Na₄Ag₂MnCl₈ in I4/mmm, #139, gap: HSE06, wavelength: 589, thickness: 500 by r2SCAN+rVV10 → computed Kane energy at the minimum direct band gap 0.00 eV
Li₂CaMg₂HfN₄ in P-3m1, #164, (0001) surface plane by r2SCAN+rVV10 (remark: may be polar) → specific surface energy 0.76 J/m^2
YSbO₃ in P2₁/c, #14 by r2SCAN → ε_inf 4.04, lowest zone-center optical phonon frequency 49 1/cm, ω_max(Γ) with LO–TO splitting 792 1/cm
YZrCu₂As₃ in R3m, #160 by r2SCAN → ΔH_f -0.92 eV atom⁻¹
NbNi₄As₂ in P4₂/mnm, #136 by r2SCAN → compression modulus 202 GPa
LiMg14InSe2S14 in P4/mmm by HSE06 → cell volume per atom 18.0 Å^3/atom
La₂UO₆ in Immm, #71 by r2SCAN → cell volume per atom 14.1 Å^3/atom
SnTe₃ in P4/mmm, #123, (103) surface plane by r2SCAN+rVV10 → specific surface energy 0.33 J/m^2
Ba₂Rh₂Cu₄P₅ in I4/mmm, #139 by r2SCAN → total magnetic moment per atom 0.00 μB per atom
Ru₃AlGe₂ in Cmmm, #65, (100) surface plane by RPBE → ΔE_H (RPBE) -0.12 eV, ΔE_S (RPBE) -0.59 eV, hydrogen adsorption energy minus sulfur adsorption energy calculated with the RPBE functional 0.47 eV
Bi₄ZnO₉ in P2/c, #13 by r2SCAN → cell volume per atom 14.4 Å^3/atom
Sc2S3-type lutetium sesquiselenide by r2SCAN → calculated density 7.21 g/cm^3, energy above the lowest-energy combination of other phases -152 meV/atom, cohesive energy (E_coh) 5.34 eV atom⁻¹
zinc metatitanate in Fddd, #70 by HSE06 → cell volume per atom 11.0 Å^3/atom
β-plumbous oxide by an optimally tuned hybrid with spin-orbit coupling → computed electronic band gap 3.13 eV; vs measured: band gap = 2.7 eV (at an unstated temperature)
Ni₅Cu₁₀BN in P3m1, #156 by r2SCAN → calculated density 8.75 g/cm^3, energy above the lowest-energy combination of other phases 80 meV/atom, cohesive energy (E_coh) 4.39 eV atom⁻¹, DOS(E_F) 0.47 per eV per atom
LiAl₂SbTe₂ in I-4m2, #119 by r2SCAN+rVV10 → G 18 GPa, elastic modulus (E) 47 GPa